DFT results

According to r2SCAN+rVV10, GaHf2Te (Cmcm, no. 63) has a permittivity at 633 nm (ε1) of 3.4 and a permittivity at 633 nm (ε2) of 12.

At the DFT-r2SCAN level, In4Mg3 (I4/mmm, no. 139) shows a colour CIELAB (L*) of 95, a colour CIELAB (a*) of 0.00, a colour CIELAB (b*) of 0.00 and a colour CIELAB (C*) of 0.00.

At the DFT-r2SCAN level, Ir5W4Ta (P4/mmm, no. 123) shows a mean interband ε2 from 800 to 2500 nm of 18.

At the DFT-r2SCAN level, Al8Cu3La3 (Immm, no. 71) shows an elastic constant (C44) of 48.0 GPa, an elastic constant (C55) of 62.4 GPa and an elastic constant (C66) of 60.0 GPa.

According to r2SCAN shifted to the HSE06 gap, Mn5MgSe6 (C2/m, no. 12) has a calculated onset above band gap of 0.56 eV, an onset of direct absorption at 10 per μm of 3.14 eV, a direct absorption at 589 nm of 0.00 per μm and an efficiency of an ideal solar cell 0.5 μm thick by direct absorption of 6.4 %.

When SnGe3Te4 (alloy, R3m) is measured, the bulk modulus is 34 GPa (resonant ultrasound spectroscopy at room temperature). According to r2SCAN+rVV10, SnGe3Te4 (Pmn21) has a gap slope with pressure of -203 meV/GPa, a calculated gap slope with log volume of 6.37 eV, a calculated least direct gap slope with log volume of 6.44 eV and a hydrostatic bulk modulus of 31.4 GPa.

At the DFT-HSE06 level, C14H18CuMo4N10O13 (P-1, no. 2) shows a sizes of the largest moments within atomic spheres (Cu) of 0.76 μB.

According to r2SCAN shifted to the HSE06 gap, Bi2Mn2Ca (P21/m, no. 11) has a refractive index at long wavelengths of 4.09, an electronic permittivity of 16.8, a refractive index at 589 nm of 4.01, a birefringence at long wavelengths of 0.357, a birefringence at 589 nm of 0.467 and an onset of direct absorption at 1 per μm of 0.63 eV.

At the DFT-r2SCAN level, Ca5GaAl2 (I4/mcm) shows a plasma frequency of 2.32 eV, a rms Fermi velocity of 3.22 ×10⁵ m/s, a resistivity times mean free path of 32.2 ×10⁻¹⁶ Ω m², a lowest plasma frequency of 2.06 eV, a highest plasma frequency of 2.77 eV and a resistivity times mean free path along best axis of 24.4 ×10⁻¹⁶ Ω m².

According to DFT-r2SCAN, Hg2Ru2O7 (Fd-3m) has a gap slope with pressure of -2.4 meV/GPa, a calculated gap slope with log volume of 0.43 eV, a calculated least direct gap slope with log volume of 0.43 eV, a log moment slope with log volume of 0.38 and a hydrostatic bulk modulus of 182 GPa.

At the DFT-r2SCAN level, SmDy3S6 (P21/m) shows a mean electron mass of 0.74 electron masses.

According to r2SCAN+rVV10 shifted to the HSE06 gap, C14H14Cl2N2O4 (P-1, no. 2) has a refractive index at long wavelengths of 1.70, an electronic permittivity of 2.89, a refractive index at 589 nm of 1.73, a birefringence at long wavelengths of 0.075, a birefringence at 589 nm of 0.086 and a Abbe number of 35.